Calculated properties

Q: What does r2SCAN+rVV10 give for GeTa4Te in P4/nmm, No. 129?
A: The volume is 19.7 Å³/atom.

Q: What does r2SCAN give for GdTa3O6 in P6322?
A: The theoretical band gap is 1.29 eV.

Task: estimate the r2SCAN result for LaNiO in R-3m.
Answer: bulk modulus 106 GPa

Q: What does HSE06+D3 give for Be3BrCl5 in Pna2_1, No. 33?
A: The highest vibration at Γ, without the longitudinal shift, in HSE06 is 711 cm⁻¹, the share of the strongest infrared line in the strength of all, in HSE06 is 56 %, the strength of the strongest infrared line in HSE06 is 1768 km/mol per formula unit, the strength per volume of all the infrared lines in HSE06 is 15.55 km/mol per Å³ and the frequency of the strongest infrared line in HSE06 is 502 cm⁻¹.

Task: estimate the r2SCAN+rVV10 result for H2MoN2 in P6_3/mmc, No. 194.
Answer: volume 8.0 Å³/atom

Q: What does TASK give for chalcopyrite-type N2NaP?
A: The theoretical excess of the least direct gap over the band gap in TASK is 0.08 eV.

Q: What does vdW-DF3-opt2 give for Bi3Na4 in I4/mmm, No. 139?
A: The density is 5.82 g/cm³, the energy above competing phases is 68 meV/atom and the states at Fermi level is 0.36 per eV per atom.

Task: estimate the r2SCAN+rVV10 result for AlInP2(113) surface in P-4m2, No. 115.
Answer: surface energy 1.15 J/m2

Q: What does evGW0 give for BeO in F-43m?
A: The theoretical band gap is 10.49 eV.
Experiment gives BeO (wurtzite, P63mc) a band gap of 10.6 eV.

Task: estimate the r2SCAN result for O2SY2 in P6_3/mmc, No. 194.
Answer: density 4.86 g/cm³, energy above competing phases 12 meV/atom and cohesive energy 6.88 eV/atom
Experimentally, O2SY2 (P-3m1) has a density of 4.9 g/cm³ (Tb-activated phosphor).

Q: What does r2SCAN give for AuCo3Fe8 in P4/mmm, No. 123?
A: The volume is 12.1 Å³/atom.

Q: What does r2SCAN+U give for CsCuO2 in I4_1/amd, No. 141?
A: The density is 4.28 g/cm³.